Computed values

crystal & symmetry & case & functional & remark & result & expt. \\
\hline
boron nitride & P6$_3$/mmc & (0001) biaxial strain, ε$_∥$ = +2%, ε$_⊥$ = 0 & rVV10 & - & strain energy 22.81 meV atom⁻¹; mean biaxial stress (tension positive) 19.03 GPa & - \\
RbLaAsCl & R3m & -0.5% biaxial strain in the (0001) plane & SevenNet-0 (machine-learned potential) & - & strain energy 0.358 meV atom⁻¹; mean biaxial stress (tension positive) -0.338 GPa & - \\
Zr3WMo2N6 & P3m1 & - & r²SCAN & - & ΔE$_f$ -0.92 eV atom⁻¹ & - \\
cadmium bromide & - & 2D sheet & PBE+D3(BJ) & - & calculated smallest direct gap 3.301 eV & - \\
Cu$_3$In$_2$AlO$_6$ & C2/m & biaxially strained by +1% in the (001) plane & PBEsol & - & d$_{max}$ from Al to its first coordination shell 2.019 angstrom; out-of-plane strain normal to (001) -0.951 % & - \\
BaSrRu2O6 & P4/mmm & - & optB86b-vdW & doubtful: it includes the strain energy of another functional's geometry & ΔE$_f$ -2.01 eV atom⁻¹ & - \\
MgPbO$_2$I$_2$ & Pmm2 & - & PBE+D3(BJ) & - & average DOS within approximately ±0.2 eV of the Fermi level 0.465 states/eV per atom & - \\
erbium niobate & Cmmm & - & MACE-MPA-0 (machine-learned potential) & without LO-TO splitting & highest Γ-point phonon frequency 743 1/cm & - \\
Na$_6$LiAgS$_4$ & C2/m & biaxially strained by +2% in the (010) plane & PBEsol & - & d$_{max}$ from Na to its first coordination shell 3.516 angstrom; out-of-plane strain normal to (010) -1.829 % & - \\
Hf$_2$SnS$_6$ & - & 2D sheet & LDA & - & electron affinity (EA) 5.73 eV & - \\
NbSnSe2Te2 & P2/m & - & rev-vdW-DF2 & - & average nearest-neighbor distance at the 6-coordinate Sn site 2.972 angstrom & - \\
CsCl-type YZn & - & - & r²SCAN & - & atomic volume 22.6 Å3/atom & volume 22.90 Å³/atom (diffraction) \\
Fe$_3$Co$_5$ & Pmm2 & uniaxially strained by +1.5% along [001] & PBE & - & lattice parameter along the a axis 2.802 angstrom; lattice parameter b 4.014 angstrom; c-axis lattice parameter 8.154 angstrom; ρ 8.368 g/cc; mean nearest-neighbour distance 2.435 angstrom; distance from iron to the closest atom in its first coordination shell 2.418 angstrom & - \\
WTeSe & - & 2D sheet & HSE06 & - & electron affinity (EA) 3.20 eV & - \\
wurtzite ZnS & P63mc & -2.4% biaxial strain in the (0001) plane, other dimensions held & Stillinger-Weber (force field) & - & strain energy 16.76 meV atom⁻¹; mean biaxial stress (tension positive) -6.843 GPa & - \\
Hf$_2$TiO$_6$ & P$\bar{3}$m1 & - & PBEsol & - & directionally averaged hole effective mass (harmonic mean) 0.695 mₑ & - \\
zirconia & P4$_2$/nmc & - & PBE & - & calculated electronic band gap 4.06 eV & band gap 5.8 eV (tetragonal) \\
Si2CGe & R3m & -0.5% biaxial strain in the (0001) plane & PBE & doubtful & strain energy 0.440 meV atom⁻¹ & - \\
Li2TaSbO6 & R-3 & - & WC & - & calculated electronic band gap 2.88 eV & - \\
Ag$_3$Cu$_3$Sb$_2$ & Pmm2 & - & LAK & doubtful: it includes the strain energy of another functional's geometry & ΔE$_f$ 0.26 eV atom⁻¹ & - \\
Sn3GeSi2N8 & Pm & -0.75% biaxial strain in the (100) plane & PBEsol & - & atomic volume 13.3 Å3/atom & - \\
SnGeTe$_4$ & P$\bar{3}$m1 & - & MS2 & doubtful: it includes the strain energy of another functional's geometry & ΔE$_f$ -0.05 eV atom⁻¹ & - \\
Sn$_2$GeSi$_7$ & Cm & biaxially strained by -1% in the (010) plane & PET-OMat-S (machine-learned potential) & - & atomic volume 23.0 Å3/atom & - \\
ScAlN$_2$ & P$\bar{6}$m2 & in the InAlN$_2$ lattice & LAK & - & calculated electronic band gap 2.03 eV & - \\